First-principles data

Task: estimate the revPBE+D3 result for rutile chromium dioxide (#136).
Answer: theoretical band-gap energy 0.00 eV

Q: What does r2SCAN with spin-orbit coupling give for Ba2YInTe5 (#36) (structure relaxed with r2SCAN+rVV10)?
A: The theoretical band-gap energy is 0.84 eV.
Experiment gives it a band gap of 1.36 eV (powder, diffuse reflectance).

Q: What does an optimally tuned hybrid with spin-orbit coupling give for Zn2P2S6 (C2/m) (on the r2SCAN+rVV10 structure)?
A: The theoretical band-gap energy is 3.62 eV.
In the lab, it shows a band gap of 3.5 eV.

Task: estimate the r2SCAN-L result for heptachromium tricarbide (Cr7C3) (#62).
Answer: theoretical band-gap energy 0.00 eV
As measured, Cr7C3 (phase not stated) has a band gap of 0 eV (metallic, no gap).

Q: What does HSE06+D3 give for BaFe2Se3 (Pnma)?
A: The theoretical band-gap energy is 1.97 eV.
As measured, it has a band gap of 0.25 eV (single crystal, 300 K, optical conductivity onset from reflectivity).

Q: What does HSEsol give for Cs2ZnGe3S8 (P21/c) (remark: it relaxed far from the starting structure)?
A: The theoretical band-gap energy is 3.31 eV.
In experiments on Cs2ZnGe3S8 (phase not stated), the band gap is 3.32 eV.

Task: estimate the HSE06 with spin-orbit coupling result for SrMg3SiN4 (#88) (at the r²SCAN equilibrium geometry).
Answer: theoretical band-gap energy 3.76 eV
In experiments on SrMg3SiN4 (I41/a), the band gap is 3.9 eV (approximate).

Task: estimate the DD-RSH-CAM with spin-orbit coupling result for chalcopyrite AgGaSe2 (I-42d) (on the r2SCAN structure).
Answer: theoretical band-gap energy 1.79 eV
In experiments on AgGaSe2 (I-42d), the band gap is 1.83 eV (chalcopyrite, 300 K).